| crystal | space group | theory | formation energy [eV/atom] | measured |
|---|---|---|---|---|
| Sc3Ti | Imm2 | DFT-r2SCAN | 0.06 | - |
| Sr2MgGa2 | C2/m | DFT-r2SCAN | -0.39 | - |
| Sc4FeAg3 | P4/mmm | DFT-r2SCAN | -0.18 | - |
| LaFe2SiN | Cmcm | DFT-r2SCAN | -0.74 | - |
| YPdSn | Pnma | DFT-r2SCAN | -0.99 | - |
| C12H4B2Br2Cl4 | C2/c | r2SCAN+rVV10 | -0.10 | - |
| CsMn(CO3)2 | P-1 | r2SCAN+U | -1.81 | - |
| RbTlPdCl4 | Pmmm | r2SCAN+rVV10 | -1.34 | - |
| NbFe4Ag | F-43m | DFT-r2SCAN | 0.11 | - |
| YPdBC | P4/nmm | DFT-r2SCAN | -0.63 | - |
| Ca2Pd12Si7 | P-3 | DFT-r2SCAN | -0.76 | - |
| Cs2AsBr5 | I4mm | r2SCAN+rVV10 | -1.30 | - |
| HgPuSnCl6 | P312 | r2SCAN+rVV10 | -1.50 | - |
| YRuO4 | P21/c | DFT-r2SCAN | -2.30 | - |
| ScGeSe3 | Cmc21 | r2SCAN+rVV10 | -1.03 | - |
| NiTi2(PO4)3 | R-3c | r2SCAN+U | -2.63 | - |
| K3Tl4InI8 | R-3m | r2SCAN+rVV10 | -1.04 | - |
| Sc5Hf5Ge6 | Amm2 | DFT-r2SCAN | -0.81 | - |
| Zn2TiON2 | Cmc21 | DFT-r2SCAN | -1.24 | - |
| Na2Li2CoTeO6 | C2 | r2SCAN+U | -1.80 | - |
| Pb2NiNpO8 | Cmmm | r2SCAN+U | -1.74 | - |
| Sc8AsTe4Se3 | R-3m | DFT-r2SCAN | -1.55 | - |
| UH8C14O6 | C2/m | r2SCAN+rVV10 | -0.64 | - |
| CaCoF4 | I4/mcm | r2SCAN+U | -3.27 | - |
| Cs2Pa2S5 | Cmce | r2SCAN+rVV10 | -1.85 | - |
| BaMgAl | Pnma | DFT-r2SCAN | -0.14 | - |
| BaRuV2O8 | P-3 | DFT-r2SCAN | -2.39 | - |
| Ti5Si4 | Pnma | DFT-r2SCAN | -0.81 | Ti5Si4 (P41212): formation enthalpy -707 kJ/mol (direct reaction calorimetry) |
| BaMg2In2 | P4/mmm | DFT-r2SCAN | -0.37 | - |
| Sn3Se2Cl2 | C2/m | r2SCAN+rVV10 | -0.74 | - |
| Ba3YAs3 | P21/c | r2SCAN+rVV10 | -1.42 | - |
| TaOAt2 | C2/m | r2SCAN+rVV10 | -1.27 | - |